Calculated properties

Si2Se (Cmcm), at 2 GPa by DFT-LDA => volume 20.9 Å³/atom
RuTiSi (I4mm) by TM => volume 13.7 Å³/atom [measured: RuTiSi (Ima2): volume 14.16 Å³/atom (diffraction)]